Calculated properties

Calculations on Ga8P7Sb (Cm) with LDA (remark: doubtful: it includes the strain energy of another functional's geometry) yield an enthalpy of formation of -0.31 eV/atom.
With PBE+D3(BJ), we obtain for GaAl4As5 (I-4) (remark: doubtful: it includes the strain energy of another functional's geometry) an enthalpy of formation of -0.41 eV/atom.
With SevenNet-0 (machine-learned potential), we obtain for an isolated sheet of 1T-NbSe2 (1L) (remark: doubtful: it includes the strain energy of another functional's geometry) an enthalpy of formation of -0.81 eV/atom.
With TPSS, we obtain for TiHfO4 (P2/c, no. 13) (remark: doubtful: it includes the strain energy of another functional's geometry) an enthalpy of formation of -3.31 eV/atom. As measured, TiHfO4 (orthorhombic alpha-PbO2 type, disordered, Pbcn) has a formation enthalpy of -2034 kJ/mol (powder, 298 K, oxide-melt solution calorimetry with tabulated oxide enthalpies).
Calculations on Zr2SiGe (Pmn21) with r²SCAN (remark: doubtful: it includes the strain energy of another functional's geometry) yield an enthalpy of formation of -0.92 eV/atom.
With PET-OMat-S (machine-learned potential), we obtain for full-Heusler SnCo2V an enthalpy of formation of -0.08 eV/atom.
Calculations on Ta2Nb4C3 (C2/m, no. 12) with PBE yield an enthalpy of formation of -0.59 eV/atom.
With MACE-MPA-0+D3(BJ) (machine-learned potential), we obtain for Si3GeO8 (P3m1) an enthalpy of formation of -2.63 eV/atom.
Calculations on A-type Lu2O3 (P-3m1, no. 164) with PBEsol yield an enthalpy of formation of -3.53 eV/atom. When Lu2O3 (body-centred cubic, Ia-3) is measured, the formation enthalpy is -448.9 kcal/mol (298.15 K).
Calculations on Ni2PrB2C (I4/mmm, no. 139) with PBEsol yield an enthalpy of formation of -0.50 eV/atom.
Calculations on CoFeB2 (P2_1/m, no. 11) with PBE yield an enthalpy of formation of -0.37 eV/atom.
With MS2, we obtain for Cs4Ba3Na5 (Amm2) (remark: doubtful: it includes the strain energy of another functional's geometry) an enthalpy of formation of 0.13 eV/atom.
With LAK, we obtain for Ge3Hf3N8 (C2, no. 5) (remark: doubtful: it includes the strain energy of another functional's geometry) an enthalpy of formation of -0.87 eV/atom.
With PBE, we obtain for scheelite-type HfGeO4 (remark: doubtful: it includes the strain energy of another functional's geometry) an enthalpy of formation of -2.57 eV/atom.
With LDA, we obtain for an isolated sheet of 3R-MoTe2 (1L) an enthalpy of formation of -0.16 eV/atom.
With PBEsol, we obtain for IrNbSi (Pnma, no. 62) an enthalpy of formation of -0.90 eV/atom.
Calculations on NiPdTi2Si2 (Pmc2_1, no. 26) with MACE-MPA-0 (machine-learned potential) yield an enthalpy of formation of -0.83 eV/atom.
With RPBE, we obtain for a sheet of AlPS3 (remark: doubtful: it includes the strain energy of another functional's geometry) an enthalpy of formation of -0.35 eV/atom.
With PET-OMAD-S (machine-learned potential), we obtain for Ba2CaNBi (P4/mmm, no. 123) an enthalpy of formation of -0.86 eV/atom.
Calculations on Mo3Nb2ZrC6 (P2/m, no. 10) with MACE-MPA-0 (machine-learned potential) yield an enthalpy of formation of -0.25 eV/atom.
With PBEsol, we obtain for Ir3Ni3Pd2Si8 (Cm, no. 8) an enthalpy of formation of -0.66 eV/atom.
With PBEsol, we obtain for an isolated sheet of YCI (C2/m, no. 12) (1L) (remark: doubtful: it includes the strain energy of another functional's geometry) an enthalpy of formation of -1.01 eV/atom.
Calculations on ZrHfN2Cl2 (C2/m, no. 12) with PBE+D3(BJ) yield an enthalpy of formation of -1.95 eV/atom.
Calculations on Pd3Pt3Si2Ge (P-6, no. 174) with PET-OMat-S (machine-learned potential) yield an enthalpy of formation of -0.65 eV/atom.
Calculations on LuS (P6_3/mmc, no. 194) with MACE-MPA-0 (machine-learned potential) yield an enthalpy of formation of -1.80 eV/atom. When LuS (Fm-3m) is measured, the formation enthalpy is -416.6 kJ/mol (powder, 298 K, Knudsen effusion mass spectrometry with Gibbs-Duhem integration).
With r²SCAN, we obtain for AgTeSe2 (I4/mmm, no. 139) an enthalpy of formation of 0.01 eV/atom.
Calculations on SnGe2CSi8 (Cm, no. 8) with PBE yield an enthalpy of formation of 0.20 eV/atom.
Calculations on CrMoSi2 (P2_1, no. 4) with LDA (remark: doubtful: it includes the strain energy of another functional's geometry) yield an enthalpy of formation of -0.29 eV/atom.
With PBE, we obtain for orthorhombic Ni2Si (remark: doubtful: it includes the strain energy of another functional's geometry) an enthalpy of formation of -0.52 eV/atom. When it is measured, the formation enthalpy is -33.6 kcal/mol (δ, orthorhombic).
Calculations on an isolated sheet of AgNO2 (Imm2, no. 44) (1L) with r2SCAN+D3(BJ) yield an enthalpy of formation of -0.01 eV/atom.
With LDA, we obtain for Th4O4Se3S (I4mm, no. 107) (remark: doubtful: it includes the strain energy of another functional's geometry) an enthalpy of formation of -3.21 eV/atom.
With PBE+D3(BJ), we obtain for RbNaO6 (I222) (remark: doubtful: it includes the strain energy of another functional's geometry) an enthalpy of formation of -0.58 eV/atom.